- AuPt2 in C2/m, no. 12: HSE12s theoretical energy band gap 0.00 eV
- ScHfC2 in P63/mmc: HISS theoretical energy band gap 0.00 eV
- SnSi2Ge3 in Cm, no. 8, +1% biaxial strain in the (001) plane: LC-ωPBE theoretical energy band gap 4.84 eV
- IrPt in P4/nmm, no. 129: PBEsol+SOC theoretical energy band gap 0.00 eV
- cubic perovskite BaCrO3 in Pm-3m, no. 221: PBEsol (remark: not the ground state) theoretical energy band gap 0.00 eV
- PdPtF6 in R-3, no. 148, -0.5% uniaxial strain along [0001]: r²SCAN+SOC theoretical energy band gap 0.00 eV
- Pd3S in Cmcm: HSE06 theoretical energy band gap 0.00 eV
- wakefieldite (YVO4), +1.5% uniaxial strain along [001], other dimensions held: HSE06 theoretical energy band gap 4.39 eV [experimental value: unstrained YVO4 (zircon, I41/amd): band gap = 3.8 eV (single crystal, optical absorption and reflectance)]
- B2 ScPd: BLYP theoretical energy band gap 0.00 eV [experimental value: band gap = 0 eV (CsCl type, a metal, no gap)]
- Sr2As2O2TeSe2 in C2/m, no. 12: r2SCAN theoretical energy band gap 0.92 eV
- CsAg2RhF6 in R-3, no. 148, +1.6% uniaxial strain along [11-20]: r²SCAN+rVV10+SOC theoretical energy band gap 2.12 eV
- SbAsO4 in I41md, no. 109, on the lattice of RuAsO4: HISS theoretical energy band gap 2.72 eV
- K2SrMgBi2 in P-4m2, no. 115: LDA (VWN) theoretical energy band gap 0.35 eV
- beta′-MoO3 in P21/c: LDA theoretical energy band gap 1.25 eV [experimental value: MoO3 (orthorhombic layered, Pnma): band gap = 3.0 eV]
- HfTaNb2C2 in P3m1, no. 156, on the lattice of TiTaNb2C2: HSE06 theoretical energy band gap 0.00 eV
- Y2H2SeS3 in Pm, no. 6, -0.75% uniaxial strain along [010]: optB88-vdW theoretical energy band gap 1.83 eV